Computed values

cubic Fe4SrSb12 [Im-3]
functional: RPBE
maximum local spin moment: 0.654 μ_B

orthorhombic manganese sulfide [Cmc21], under uniaxial strain of -1% in the [001] direction
functional: DFT (PBEsol)
maximum local spin moment: 3.874 μ_B
total energy per atom referenced to zero strain: 0.365 meV atom⁻¹
σ_uniaxial (tensile > 0): -0.562 GPa
experimental value: unstrained MnS (α, Fm-3m): ordered moment 5 μB (for Mn, low temperature, neutron diffraction)

MnCu2Br6, two-dimensional (2D) nanosheet, in-plane strain: +3%, biaxial
functional: DFT (PBE)
maximum local spin moment: 3.397 μ_B
total energy per atom referenced to zero strain: 3.800 meV atom⁻¹
average in-plane stress (tensile positive): 0.475 N/m

hübnerite (manganese tungstate), ferromagnetic (001) sheets with alternating magnetization
functional: hybrid DFT (HSE06)
maximum local spin moment: 4.490 μ_B
experimental value: MnWO4 (P2/c): ordered moment 4.42 μB (for Mn)

trigonal strontium nickel niobate [P-3m1]
functional: DFT (r2SCAN)
maximum local spin moment: 1.690 μ_B

titanium trifluoride, two-dimensional (2D) nanosheet, in-plane strain: +2%, biaxial
functional: HSEsol
maximum local spin moment: 0.933 μ_B

rhombohedral bismuth ferrite, under uniaxial strain of +3% in the [0001] direction
functional: HSE03
remark: not the ground state
maximum local spin moment: 4.214 μ_B
experimental value: BiFeO3 (R3c): ordered moment 3.9 μB (for Fe, give or take 0.2, including the spin that spreads onto neighbouring oxygen, at 5 K, by inelastic neutron scattering, on a single crystal)

monoclinic MnMgS2 [Cm]
functional: SCAN
remark: not the ground state
maximum local spin moment: 4.430 μ_B